Task: estimate the EAM (force field) result for the (0001) face of Ag-Al compound Ag₂Al₃ in R3̄m (t_film = 10.8 Å).
Answer: specific surface energy 1.06 J/m^2

Task: estimate the r2SCAN meta-GGA result for the S_O defect in Sc₃GaO (scandium gallium oxide) in Pm3̄m (1 out of 7).
Answer: substitutional energy 4.04 eV

Q: What does SevenNet-0 (machine-learned potential) give for the neutral V_B defect in Fe₃Ni₂₀B₆ (iron nickel boride) in Fm3̄m (29-atom cell, chemical potentials of the pure elements)?
A: The defect formation energy is 1.56 eV.

Q: What does HSE06 hybrid DFT give for Zr4CuC2N in R-3m?
A: The calculated E_gap is 0.00 eV.

Task: estimate the PBEsol+SOC result for VNiSi (vanadium nickel silicide) in Pnma.
Answer: density of electronic states g(E) within roughly 0.4 eV on either side of the Fermi level 0.796 states/eV per atom

Q: What does r2SCAN meta-GGA give for Ti₃Pt₂PdZn₂Al in Amm2?
A: The formation energy is -0.76 eV atom⁻¹.

Q: What does DFT-LDA give for the neutral V_As defect in KAsS₃ in P2₁ (30-atom cell, chemical potentials of the pure elements) (remark: doubtful: it includes the strain energy of another functional's geometry)?
A: The defect formation energy is 1.88 eV.

Task: estimate the DFT (PBEsol) result for the (100) face of HfNiGe₂ (hafnium nickel germanide) in P4/nmm (t_film = 9.5 Å).
Answer: specific surface energy 1.84 J/m^2

Q: What does r²SCAN+SOC give for the (110) surface of VCrIrSi in F-43m (4.1 Å film) (remark: doubtful: it includes the strain energy of another functional's geometry)?
A: The specific surface energy is 1.93 J/m^2.

Task: estimate the DFT (PBEsol) result for the Si_As defect (site 2 of 3) in CuSn₂As₃ (copper tin arsenide) in Cc (1 out of 18).
Answer: substitutional energy 0.51 eV

Q: What does HSEsol give for the (001) face of Ti-Rh compound Ti₂Rh in I4/mmm (t_film = 19.4 Å)?
A: The density of electronic states g(E) within roughly 0.2 eV on either side of the Fermi level is 0.698 states/eV per atom.

Experiment gives KRuO4 (I41/a) an ordered moment of 0.57 μB (for Ru, estimated from a single weak magnetic reflection, at 3.5 K, by neutron diffraction, on a powder).
Q: What does DFT (PBEsol) give for KRuO4 in I41/a?
A: The density of electronic states g(E) within roughly 0.4 eV on either side of the Fermi level is 0.601 states/eV per atom, the electron spin polarization in an energy window around E_F is 40.11 % and the largest local magnetic moment (spin contribution) is 0.409 μ_B.

Task: estimate the r2SCAN meta-GGA result for the neutral V_C defect (next to 6 Nb) in Nb₃CrAl₂C₂ (niobium chromium aluminum carbide) in P3m1 (cell size N_atoms = 32).
Answer: density of electronic states g(E) within roughly 0.4 eV on either side of the Fermi level 0.467 states/eV per atom

Q: What does rev-vdW-DF2 give for the Ag_Te defect (6-fold site) in Te₄O₉ in R3̄ (1 out of 8)?
A: The substitutional energy is 6.36 eV.

Q: What does SCAN give for a neutral Pd-on-Te antisite in Pd7Te in Fm-3m (32-atom cell)?
A: The density of electronic states g(E) within roughly 0.4 eV on either side of the Fermi level is 1.347 states/eV per atom.

Q: What does DFT (PBEsol) give for D03 Mn₃Si (remark: doubtful)?
A: The net magnetic moment μ is 0.27 μB per atom.

Q: What does rev-vdW-DF2 give for the Ag_Zr defect in ZrTe (zirconium telluride) in P6̄m2 (1 out of 18) (remark: doubtful: it includes the strain energy of another functional's geometry)?
A: The substitutional energy is 2.61 eV.

Q: What does TM give for a neutral Al vacancy (site 2 of 2) in Ga6Al2NP7 in Cm (48-atom cell) (remark: doubtful)?
A: The total spin moment per cell is 1 μ_B.

Task: estimate the HSE06 hybrid DFT result for the (10-11) surface of KSnF3 in R-3 (16.0 Å film).
Answer: ionisation energy 5.73 eV

Task: estimate the HSE06 hybrid DFT result for a neutral Ga-on-W antisite in InGaWO6 in P-421m (36-atom cell, from the pure elements) (remark: doubtful: it includes the strain energy of another functional's geometry).
Answer: defect formation energy 8.19 eV

Task: estimate the DFT (PBEsol) result for the (100) surface of LaPdAuGe2 in P4/nmm (6.6 Å film).
Answer: density of electronic states g(E) within roughly 0.2 eV on either side of the Fermi level 0.734 states/eV per atom

Task: estimate the r²SCAN+rVV10 result for the P_Cd defect in hexagonal CdTe (1 out of 18).
Answer: total spin moment per cell 1 μ_B and largest local magnetic moment (spin contribution) 0.423 μ_B

Task: estimate the DFT (PBEsol) result for the Te_Hf defect in K2PtCl6-type Rb₂HfCl₆ (1 out of 4).
Answer: calculated largest gap near E_F 3.299 eV and calculated HOMO-LUMO energy gap ΔE_HL 3.299 eV

Q: What does DFT (PBEsol) give for the (112̄0) face of LaFe₂Si (lanthanum iron silicide) in R3m (t_film = 7.8 Å)?
A: The specific surface energy is 1.85 J/m^2.